DFT results

At the PBE level, cubic Rb3Bi shows a volume of 47.8 Å³ per atom.
At the PET-OMat-S (machine-learned potential) level, the tantalum tungsten molybdenum carbide Ta2W3MoC6 in Cm shows a volume of 10.8 Å³ per atom.
At the r²SCAN level, CdZn2O3 in Cm shows a volume of 13.2 Å³ per atom.
At the r²SCAN level, the cesium palladium fluoride Cs2PdF6 in Fm-3m shows a volume of 20.2 Å³ per atom. In experiments on it, the volume is 20.25 Å³/atom (diffraction).